Simulation summary

| crystal | space group | case | method | remark | result | experiment |
|---|---|---|---|---|---|---|
| ullmannite-type IrSbSe | - | - | HSE06 | - | theoretical largest eigenvalue gap in the neighborhood of the Fermi level 1.957 eV; theoretical energy of the lowest unoccupied state relative to the highest occupied state 1.957 eV | - |
| LiMgFeO3 | C2 | Mn substituting for Fe, 1 in 8 | r2SCANh | - | theoretical largest eigenvalue gap in the neighborhood of the Fermi level 2.260 eV; theoretical energy of the lowest unoccupied state relative to the highest occupied state 2.260 eV; net μ_spin per cell 1 Bohr magnetons; largest atomic spin magnetic moment 4.098 Bohr magnetons | - |
| Li2ZnSi | F-43m | Na substituting for Li (next to 4 Li and 4 Si), 1 in 16 | GW (G₀W₀@r2SCAN) | - | theoretical largest eigenvalue gap in the neighborhood of the Fermi level 0.504 eV; theoretical energy of the lowest unoccupied state relative to the highest occupied state 0.504 eV | - |
| monoclinic Na₂ThAg₂Se₄ | C2/m, no. 12 | - | HSE06 | - | theoretical largest eigenvalue gap in the neighborhood of the Fermi level 2.020 eV; theoretical energy of the lowest unoccupied state relative to the highest occupied state 2.020 eV | - |
| hexagonal lanthanum scandate | P6̄m2, no. 187 | neutral V_La, 45-atom cell | HSE06 | - | theoretical largest eigenvalue gap in the neighborhood of the Fermi level 2.801 eV; theoretical energy of the lowest unoccupied state relative to the highest occupied state 0.000 eV; net μ_spin per cell 3 Bohr magnetons; largest atomic spin magnetic moment 0.166 Bohr magnetons | undoped LaScO3 (Pnma): band gap = 6.0 eV (onset of optical conductivity) |
| La2NbO5 | I4/m | neutral F interstitial, 32-atom cell | N12 | doubtful | theoretical largest eigenvalue gap in the neighborhood of the Fermi level 1.002 eV | - |
| monoclinic Na₂GeHfSe₄ | P2/m, no. 10 | In_Ge, 1 in 4 | HSE06 | - | theoretical largest eigenvalue gap in the neighborhood of the Fermi level 1.045 eV; theoretical energy of the lowest unoccupied state relative to the highest occupied state 0.000 eV | - |
| trigonal GaAl₂PSb₂ | P3m1, no. 156 | S_P (next to 3 Al and 1 Ga), 1 in 6 | HSE06 | - | theoretical largest eigenvalue gap in the neighborhood of the Fermi level 0.265 eV; theoretical energy of the lowest unoccupied state relative to the highest occupied state 0.000 eV | - |
| trigonal SrRhO₆At | P312, no. 149 | neutral Atᵢ, 27-atom cell | BEEF-vdW | - | theoretical largest eigenvalue gap in the neighborhood of the Fermi level 0.390 eV; theoretical energy of the lowest unoccupied state relative to the highest occupied state 0.000 eV | - |
| trigonal ordered Ge₀.₂₅Si₀.₇₅ | P31m, no. 157 | P_Ge (site 2 of 2), 16.7% P | r2SCAN | - | theoretical largest eigenvalue gap in the neighborhood of the Fermi level 0.472 eV; theoretical energy of the lowest unoccupied state relative to the highest occupied state 0.000 eV | - |
| Li3Tl12SF14 | P1 | - | PBEsol+D3(BJ) | - | theoretical largest eigenvalue gap in the neighborhood of the Fermi level 1.525 eV; theoretical energy of the lowest unoccupied state relative to the highest occupied state 0.000 eV | - |
| SrSiO3 | Pm-3m | Ba substituting for Sr, 1 in 8 | HSE06 | - | theoretical largest eigenvalue gap in the neighborhood of the Fermi level 4.648 eV; theoretical energy of the lowest unoccupied state relative to the highest occupied state 4.648 eV | - |